Computed values

PtSn<sub>3</sub>Se<sub>4</sub>S<sub>4</sub> [P-3m1], temperature: 300 / Boltzmann equation in r²SCAN+rVV10 / mean lattice thermal conductivity at 300 K by the Boltzmann equation in r2SCAN 12.54 W/(m K) / mean width of the phonons, as a share of their frequency, in r2SCAN with dispersion forces at 300 K 1.5 % / share of the lattice thermal conductivity that is tunnelling between modes at 300 K by the Boltzmann equation in r2SCAN 1.39 %
ordered Mg<sub>0.5</sub>Cd<sub>0.5</sub>S [P3m1], temperature: 300 / Boltzmann equation in r²SCAN+rVV10 / mean lattice thermal conductivity at 300 K by the Boltzmann equation in r2SCAN 8.01 W/(m K) / lattice thermal conductivity in r2SCAN with dispersion forces at 300 K in the worst direction 2.55 W/(m K) / ratio of the lattice thermal conductivity in r2SCAN with dispersion forces at 300 K in the best direction to that in the worst 4.2 / mean width of the phonons, as a share of their frequency, in r2SCAN with dispersion forces at 300 K 1.0 % / share of the lattice thermal conductivity that is tunnelling between modes at 300 K by the Boltzmann equation in r2SCAN 2.01 %
LaSiN<sub>2</sub>H [Pca2<sub>1</sub>], temperature: 300 / Boltzmann equation in r²SCAN / mean lattice thermal conductivity at 300 K by the Boltzmann equation in r2SCAN 15.52 W/(m K) / lattice thermal conductivity in its worst direction at 300 K by the Boltzmann equation in r2SCAN 10.46 W/(m K) / ratio of the best direction's lattice thermal conductivity to the worst's at 300 K by the Boltzmann equation in r2SCAN 1.89 / mean width of the phonons, as a share of their frequency, at 300 K by the Boltzmann equation in r2SCAN 1.07 % / share of the lattice thermal conductivity that is tunnelling between modes at 300 K by the Boltzmann equation in r2SCAN 1.60 %
orthorhombic MgGeN2 [Pna21], temperature: 300 / Boltzmann equation in r²SCAN / mean lattice thermal conductivity at 300 K by the Boltzmann equation in r2SCAN 65.50 W/(m K) / lattice thermal conductivity in its worst direction at 300 K by the Boltzmann equation in r2SCAN 62.66 W/(m K) / ratio of the best direction's lattice thermal conductivity to the worst's at 300 K by the Boltzmann equation in r2SCAN 1.08 / mean width of the phonons, as a share of their frequency, at 300 K by the Boltzmann equation in r2SCAN 0.41 % / share of the lattice thermal conductivity that is tunnelling between modes at 300 K by the Boltzmann equation in r2SCAN 0.40 %
ScSbTe<sub>3</sub> [R3m], temperature: 300 / Boltzmann equation in r²SCAN+rVV10 / mean lattice thermal conductivity at 300 K by the Boltzmann equation in r2SCAN 2.68 W/(m K) / lattice thermal conductivity in its worst direction at 300 K by the Boltzmann equation in r2SCAN 1.12 W/(m K) / ratio of the best direction's lattice thermal conductivity to the worst's at 300 K by the Boltzmann equation in r2SCAN 3.10 / mean width of the phonons, as a share of their frequency, at 300 K by the Boltzmann equation in r2SCAN 1.73 % / share of the lattice thermal conductivity that is tunnelling between modes at 300 K by the Boltzmann equation in r2SCAN 2.31 %
Mg<sub>6</sub>Si<sub>4</sub>C<sub>4</sub>O<sub>7</sub> [P-3m1], temperature: 300, grain: 20 / Boltzmann equation in r²SCAN / mean lattice thermal conductivity at 300 K by the Boltzmann equation in r2SCAN 30.13 W/(m K) / lattice thermal conductivity in its worst direction at 300 K by the Boltzmann equation in r2SCAN 18.23 W/(m K) / ratio of the best direction's lattice thermal conductivity to the worst's at 300 K by the Boltzmann equation in r2SCAN 1.98 / mean width of the phonons, as a share of their frequency, at 300 K by the Boltzmann equation in r2SCAN 0.70 % / share of the lattice thermal conductivity that is tunnelling between modes at 300 K by the Boltzmann equation in r2SCAN 3.00 % / mean lattice thermal conductivity in r2SCAN at 300 K in grains of 20 nm 13.3 W/(m K)
BiTa<sub>3</sub>S<sub>6</sub> [R-3c], temperature: 300 / Boltzmann equation in r²SCAN (remark: without scattering by electrons) / mean lattice thermal conductivity at 300 K by the Boltzmann equation in r2SCAN 8.12 W/(m K) / lattice thermal conductivity in r2SCAN at 300 K in the worst direction 2.55 W/(m K) / ratio of the lattice thermal conductivity in r2SCAN at 300 K in the best direction to that in the worst 4.3
BSF [P6<sub>3</sub>mc], temperature: 300, grain: 20 / Boltzmann equation in r²SCAN+rVV10 / mean lattice thermal conductivity at 300 K by the Boltzmann equation in r2SCAN 17.11 W/(m K) / lattice thermal conductivity in its worst direction at 300 K by the Boltzmann equation in r2SCAN 1.26 W/(m K) / ratio of the best direction's lattice thermal conductivity to the worst's at 300 K by the Boltzmann equation in r2SCAN 19.84 / mean width of the phonons, as a share of their frequency, at 300 K by the Boltzmann equation in r2SCAN 1.28 % / share of the lattice thermal conductivity that is tunnelling between modes at 300 K by the Boltzmann equation in r2SCAN 0.37 % / mean lattice thermal conductivity in r2SCAN with dispersion forces at 300 K in grains of 20 nm 6.8 W/(m K)
Be<sub>6</sub>Ge<sub>2</sub>SiO<sub>12</sub> [P-1], temperature: 300 / Boltzmann equation in r²SCAN / mean lattice thermal conductivity at 300 K by the Boltzmann equation in r2SCAN 33.76 W/(m K) / lattice thermal conductivity in its worst direction at 300 K by the Boltzmann equation in r2SCAN 29.48 W/(m K) / ratio of the best direction's lattice thermal conductivity to the worst's at 300 K by the Boltzmann equation in r2SCAN 1.39 / mean width of the phonons, as a share of their frequency, at 300 K by the Boltzmann equation in r2SCAN 0.40 % / share of the lattice thermal conductivity that is tunnelling between modes at 300 K by the Boltzmann equation in r2SCAN 1.00 %
Te5S [C2], temperature: 300 / Boltzmann equation in r²SCAN+rVV10 / mean lattice thermal conductivity at 300 K by the Boltzmann equation in r2SCAN 1.33 W/(m K) / lattice thermal conductivity in its worst direction at 300 K by the Boltzmann equation in r2SCAN 0.84 W/(m K) / ratio of the best direction's lattice thermal conductivity to the worst's at 300 K by the Boltzmann equation in r2SCAN 2.25 / mean width of the phonons, as a share of their frequency, at 300 K by the Boltzmann equation in r2SCAN 2.41 % / share of the lattice thermal conductivity that is tunnelling between modes at 300 K by the Boltzmann equation in r2SCAN 4.77 %
ordered W<sub>0.5</sub>Mo<sub>0.5</sub>O<sub>3</sub> [R3], temperature: 300 / Boltzmann equation in r²SCAN / mean lattice thermal conductivity at 300 K by the Boltzmann equation in r2SCAN 4.33 W/(m K) / lattice thermal conductivity in its worst direction at 300 K by the Boltzmann equation in r2SCAN 4.24 W/(m K) / ratio of the best direction's lattice thermal conductivity to the worst's at 300 K by the Boltzmann equation in r2SCAN 1.06 / mean width of the phonons, as a share of their frequency, at 300 K by the Boltzmann equation in r2SCAN 1.94 % / share of the lattice thermal conductivity that is tunnelling between modes at 300 K by the Boltzmann equation in r2SCAN 15.89 %
YGeSbTe<sub>4</sub> [Pnma], temperature: 300 / Boltzmann equation in r²SCAN+rVV10 / mean lattice thermal conductivity at 300 K by the Boltzmann equation in r2SCAN 0.95 W/(m K) / lattice thermal conductivity in its worst direction at 300 K by the Boltzmann equation in r2SCAN 0.65 W/(m K) / ratio of the best direction's lattice thermal conductivity to the worst's at 300 K by the Boltzmann equation in r2SCAN 2.25 / mean width of the phonons, as a share of their frequency, at 300 K by the Boltzmann equation in r2SCAN 2.03 % / share of the lattice thermal conductivity that is tunnelling between modes at 300 K by the Boltzmann equation in r2SCAN 13.46 %
KF [P63/mmc], temperature: 300 / Boltzmann equation in r²SCAN / mean lattice thermal conductivity at 300 K by the Boltzmann equation in r2SCAN 4.10 W/(m K) / lattice thermal conductivity in its worst direction at 300 K by the Boltzmann equation in r2SCAN 4.05 W/(m K) / ratio of the best direction's lattice thermal conductivity to the worst's at 300 K by the Boltzmann equation in r2SCAN 1.04 / mean width of the phonons, as a share of their frequency, in r2SCAN at 300 K 4.5 % / share of the lattice thermal conductivity that is tunnelling between modes at 300 K by the Boltzmann equation in r2SCAN 4.84 % [experiment: KF (Fm-3m): thermal conductivity = 6.43 W/(m K) (300 K)]
CsInSb<sub>4</sub> [C2], temperature: 300 / Boltzmann equation in r²SCAN+rVV10 / mean lattice thermal conductivity at 300 K by the Boltzmann equation in r2SCAN 0.84 W/(m K) / lattice thermal conductivity in its worst direction at 300 K by the Boltzmann equation in r2SCAN 0.40 W/(m K) / ratio of the best direction's lattice thermal conductivity to the worst's at 300 K by the Boltzmann equation in r2SCAN 3.22 / mean width of the phonons, as a share of their frequency, at 300 K by the Boltzmann equation in r2SCAN 2.06 % / share of the lattice thermal conductivity that is tunnelling between modes at 300 K by the Boltzmann equation in r2SCAN 4.23 %
SnGeTe2 [R3m], temperature: 300 / Boltzmann equation in r²SCAN+rVV10 / mean lattice thermal conductivity at 300 K by the Boltzmann equation in r2SCAN 1.81 W/(m K) / lattice thermal conductivity in its worst direction at 300 K by the Boltzmann equation in r2SCAN 1.40 W/(m K) / ratio of the best direction's lattice thermal conductivity to the worst's at 300 K by the Boltzmann equation in r2SCAN 1.44 / mean width of the phonons, as a share of their frequency, at 300 K by the Boltzmann equation in r2SCAN 2.70 % / share of the lattice thermal conductivity that is tunnelling between modes at 300 K by the Boltzmann equation in r2SCAN 7.00 %
Au<sub>2</sub>InAlTe<sub>4</sub> [I222], temperature: 300 / Boltzmann equation in r²SCAN+rVV10 / mean lattice thermal conductivity at 300 K by the Boltzmann equation in r2SCAN 1.27 W/(m K) / lattice thermal conductivity in its worst direction at 300 K by the Boltzmann equation in r2SCAN 0.65 W/(m K) / ratio of the best direction's lattice thermal conductivity to the worst's at 300 K by the Boltzmann equation in r2SCAN 2.53 / mean width of the phonons, as a share of their frequency, at 300 K by the Boltzmann equation in r2SCAN 3.92 % / share of the lattice thermal conductivity that is tunnelling between modes at 300 K by the Boltzmann equation in r2SCAN 4.38 %
zircon (ZrSiO<sub>4</sub>), temperature: 300 / Boltzmann equation in r²SCAN / mean lattice thermal conductivity at 300 K by the Boltzmann equation in r2SCAN 21.52 W/(m K) / lattice thermal conductivity in r2SCAN at 300 K in the worst direction 20.2 W/(m K) / ratio of the best direction's lattice thermal conductivity to the worst's at 300 K by the Boltzmann equation in r2SCAN 1.19 / mean width of the phonons, as a share of their frequency, at 300 K by the Boltzmann equation in r2SCAN 0.89 % / share of the lattice thermal conductivity that is tunnelling between modes at 300 K by the Boltzmann equation in r2SCAN 1.67 % [experiment: thermal conductivity = 5.02 W/(m K) (zircon, ceramic, 298 K)]
Mg<sub>2</sub>HgTe<sub>3</sub> [Fdd2], temperature: 300 / Boltzmann equation in r²SCAN / mean lattice thermal conductivity at 300 K by the Boltzmann equation in r2SCAN 1.08 W/(m K) / lattice thermal conductivity in its worst direction at 300 K by the Boltzmann equation in r2SCAN 0.98 W/(m K) / ratio of the best direction's lattice thermal conductivity to the worst's at 300 K by the Boltzmann equation in r2SCAN 1.20 / mean width of the phonons, as a share of their frequency, at 300 K by the Boltzmann equation in r2SCAN 2.57 %
Rb<sub>2</sub>Zn<sub>3</sub>Sn<sub>2</sub>Sb<sub>6</sub> [I-43m], temperature: 300 / Boltzmann equation in r²SCAN / mean lattice thermal conductivity at 300 K by the Boltzmann equation in r2SCAN 1.12 W/(m K) / lattice thermal conductivity in its worst direction at 300 K by the Boltzmann equation in r2SCAN 1.12 W/(m K) / ratio of the best direction's lattice thermal conductivity to the worst's at 300 K by the Boltzmann equation in r2SCAN 1.00 / mean width of the phonons, as a share of their frequency, at 300 K by the Boltzmann equation in r2SCAN 1.80 % / share of the lattice thermal conductivity that is tunnelling between modes at 300 K by the Boltzmann equation in r2SCAN 13.31 %
CuAsTeSe [Pnma], temperature: 300 / Boltzmann equation in r²SCAN+rVV10 / mean lattice thermal conductivity at 300 K by the Boltzmann equation in r2SCAN 1.96 W/(m K) / lattice thermal conductivity in its worst direction at 300 K by the Boltzmann equation in r2SCAN 0.84 W/(m K) / ratio of the best direction's lattice thermal conductivity to the worst's at 300 K by the Boltzmann equation in r2SCAN 3.27 / mean width of the phonons, as a share of their frequency, at 300 K by the Boltzmann equation in r2SCAN 3.05 % / share of the lattice thermal conductivity that is tunnelling between modes at 300 K by the Boltzmann equation in r2SCAN 5.57 %
K<sub>2</sub>HgGeTe<sub>4</sub> [I-42m], temperature: 300 / Boltzmann equation in r²SCAN / mean lattice thermal conductivity at 300 K by the Boltzmann equation in r2SCAN 0.59 W/(m K) / lattice thermal conductivity in its worst direction at 300 K by the Boltzmann equation in r2SCAN 0.41 W/(m K) / ratio of the best direction's lattice thermal conductivity to the worst's at 300 K by the Boltzmann equation in r2SCAN 2.34 / mean width of the phonons, as a share of their frequency, in r2SCAN at 300 K 6.0 % / share of the lattice thermal conductivity that is tunnelling between modes in r2SCAN at 300 K 16 %
Be2GeSiN4 [I-42m], temperature: 300 / Boltzmann equation in r²SCAN / mean lattice thermal conductivity at 300 K by the Boltzmann equation in r2SCAN 100.94 W/(m K) / lattice thermal conductivity in r2SCAN at 300 K in the worst direction 82.0 W/(m K) / ratio of the best direction's lattice thermal conductivity to the worst's at 300 K by the Boltzmann equation in r2SCAN 1.35 / mean width of the phonons, as a share of their frequency, at 300 K by the Boltzmann equation in r2SCAN 0.19 % / share of the lattice thermal conductivity that is tunnelling between modes at 300 K by the Boltzmann equation in r2SCAN 0.13 %
LuTe<sub>2</sub> [C2/m], temperature: 300 / Boltzmann equation in r²SCAN / mean lattice thermal conductivity at 300 K by the Boltzmann equation in r2SCAN 3.48 W/(m K) / lattice thermal conductivity in r2SCAN at 300 K in the worst direction 1.54 W/(m K) / ratio of the lattice thermal conductivity in r2SCAN at 300 K in the best direction to that in the worst 2.9 / mean width of the phonons, as a share of their frequency, in r2SCAN at 300 K 1.5 % / share of the lattice thermal conductivity that is tunnelling between modes at 300 K by the Boltzmann equation in r2SCAN 1.72 %
Th3As4 [I-43d], temperature: 300, grain: 20 / Boltzmann equation in r²SCAN / mean lattice thermal conductivity at 300 K by the Boltzmann equation in r2SCAN 3.26 W/(m K) / lattice thermal conductivity in its worst direction at 300 K by the Boltzmann equation in r2SCAN 3.26 W/(m K) / ratio of the best direction's lattice thermal conductivity to the worst's at 300 K by the Boltzmann equation in r2SCAN 1.00 / mean width of the phonons, as a share of their frequency, at 300 K by the Boltzmann equation in r2SCAN 0.73 % / share of the lattice thermal conductivity that is tunnelling between modes at 300 K by the Boltzmann equation in r2SCAN 3.94 % / mean lattice thermal conductivity in grains of 20 nm at 300 K by the Boltzmann equation in r2SCAN 1.39 W/(m K) [experiment: thermal conductivity = 5.44 W/(m K)]